Simulation summary

[GGA-PBE] Bi2Te2Se (space group R-3m), sheet, 1 layer: calculated minimum direct band gap = 1.228 eV [experimental value: Bi2Te2Se (R-3m): band gap = 0.3 eV (n-type)]
[WC] alpha-LiH₂N, neutral Li monovacancy (V_Li) (13-fold site), supercell of 32 atoms: net spin magnetic moment per cell = 1 μ_B, maximum local spin moment = 0.160 μ_B
[r²SCAN+rVV10] tetragonal tin monoxide, sheet, 4 monolayers: valence band maximum below the vacuum level = 4.4 eV [experimental value: SnO (P4/nmm): ionisation energy = 4.65 eV (film, p-type, measured in air, photoelectron spectroscopy in air)]
[HSE] MoS₂ (molybdenum disulfide), sheet: electron affinity (EA) = 4.0 eV
[revPBE] (001)-oriented B27-titanium monoboride surface, thickness t = 6.8 Å: work function Φ = 3.1 eV
[rSCAN] alpha-GeSe (space group Pnma), sheet, 3 layers: valence band maximum below the vacuum level = 4.8 eV [experimental value: GeSe (orthorhombic (GeS-type, Pnma)): ionisation energy = 5.47 eV (photoemission)]
[LAK] MgAl₃ (space group Cmmm), neutral Mg monovacancy (V_Mg), 32-site supercell, μ_Al at the Al-rich limit (remark: doubtful: it includes the strain energy of another functional's geometry): defect formation enthalpy ΔHf = 1.1 eV
[HSE06@PBE] ZrO₂ (zirconia), (100) film, thickness ~8 Å, Se replacing the outermost O atoms: electron affinity (EA) = 3.9 eV
[DFT-LDA] Al₂NP (space group P3m1): lattice constant a = 3.435 Å, length of lattice vector c = 5.734 Å, D_calc = 2.804 g/cc, average nearest-neighbor distance = 2.013 Å, smallest interatomic separation = 1.889 Å
[GGA-PBE] diaspore (HAlO₂), (010)-oriented surface, thickness t = 5.7 Å: valence band maximum below the vacuum level = 7.2 eV
[HSE06@PBE] (112̄0)-oriented ordered ZnSe₀.₅Te₀.₅ surface (space group R3m), thickness t = 4.2 Å: electron affinity (EA) = 3.0 eV
[HSE06@PBE] Na₆S₅O (space group P31m), neutral S monovacancy (V_S) (site 2 of 3), supercell of 36 atoms: calculated largest gap near EF = 2.452 eV, calculated highest occupied to lowest unoccupied eigenvalue gap = 2.452 eV
[GGA-PBE] hcp Hf (space group P63/mmc), (11-20) surface, 9.6 Å film: γ_surf = 1.8 J/m^2
[GGA-PBE] ScGaN2 (space group P3m1), neutral Sc vacancy, 36-atom cell, from the pure elements (remark: doubtful: it includes the strain energy of another functional's geometry): defect formation enthalpy ΔHf = 9.8 eV
[GGA-PBEsol] In2Al3P3As2 (space group R3m), (11-20) surface, 6.1 Å film: average nearest-neighbor distance = 2.398 Å, slab thickness between the outermost nuclei = 4.627 Å, smallest interatomic separation = 2.317 Å
[r²SCAN] (010)-oriented YSc₂N₃ surface (space group C2/m), thickness t = 9.9 Å: valence band maximum below the vacuum level = 3.0 eV